Calculations on Cu₅O₂(PO₄)₂ (space group P1̄) with r2SCAN+U yield a G-modulus of 41 GPa and a Young's modulus of 105 GPa.

With Boltzmann equation in r2SCAN, with Sb's mass set to 31, we obtain for ordered Mg₀.₅Zn₀.₅SiSb₂ (space group I4̄) (temperature: 300, mass of: Sb, mass: 31.0) a directionally averaged κL at 300 K from the r2SCAN phonon BTE with one element's mass altered of 10.50 W/(m·K), a lattice thermal conductivity along the most conductive direction at 300 K (BTE, r2SCAN, atomic mass of one element changed) of 10.70 W/(m·K), a smallest principal component of the lattice thermal conductivity tensor at 300 K from the Boltzmann transport equation with r²SCAN and a modified mass for one element of 10.10 W/(m·K), a lattice thermal conductivity anisotropy κ_max/κ_min at 300 K with one element's mass changed (BTE, r2SCAN) of 1.06, a r2SCAN BTE isotope-pure κph at T = 300 K, averaged over directions, with one element assigned a different mass of 10.77 W/(m·K) and a mean fractional linewidth ⟨Γ/ω⟩ at T = 300 K from the phonon BTE (r2SCAN, one element assigned a different mass) of 1.03 %.

Calculations on CsLa₂CuSe₄ (space group Cmcm) with HSE06 yield an atomic volume of 30.6 A^3/atom. When it is measured, the volume is 29.83 Å³/atom (diffraction).

Calculations on SrTi₂Nb₂O₆ (space group P4/mmm) with r2SCAN yield a magnetic moment of 0.00 μ_B/atom.